According to r²SCAN+rVV10, Ba3N4 (C2) has a theoretical energy gap of 0.0 eV.
At the HSE level, tetragonal Sr₂CaMgSn₂ (P4₂/nmc) shows a theoretical energy gap of 0.7 eV.
According to G0W0 with spin-orbit coupling, tetragonal Na₄Li₂PbO₅ (I4mm) has a theoretical energy gap of 3.5 eV.
According to r²SCAN, orthorhombic Na₄SbH (Cmc2₁) has a theoretical energy gap of 1.6 eV.
At the r²SCAN+rVV10 level, Na2BaP2 (I4/mmm) shows a theoretical energy gap of 0.4 eV.
According to HSE, rhombohedral NaBiTe₂ (R-3m) has a theoretical energy gap of 1.6 eV.
At the HSE level, cubic Sr₂NiTiO₆ (Fm-3m) shows a theoretical energy gap of 1.7 eV.
At the r²SCAN+rVV10 level, trigonal In₃Se₃Br (P3m1) shows a theoretical energy gap of 1.1 eV.
According to HSE, monoclinic TcO₃F (P2₁/c) has a theoretical energy gap of 3.9 eV.
At the r²SCAN+rVV10 level, tetragonal Nb₄HTe₂ (P-4m2) shows a theoretical energy gap of 0.0 eV.
According to GGA-PBEsol, rhombohedral ThOs₂Al (R-3m) has a theoretical energy gap of 0.0 eV.
At the HSE level, rhombohedral KSrSbO₃ (R3m) shows a theoretical energy gap of 4.6 eV.
At the HSE level, ZnP4 (P21/c) shows a theoretical energy gap of 0.6 eV.
According to r²SCAN+rVV10, trigonal Cs₃(NO₃)I₂ (P321) has a theoretical energy gap of 3.4 eV.
At the HSE level, tetragonal CuCd₂GaTe₄ (I-42m) shows a theoretical energy gap of 1.3 eV.
As measured, LiZnPS4 (I-4) has a band gap of 3.38 eV (powder, optical gap). At the HSE level, tetragonal LiZnPS₄ (I-4) shows a theoretical energy gap of 3.9 eV.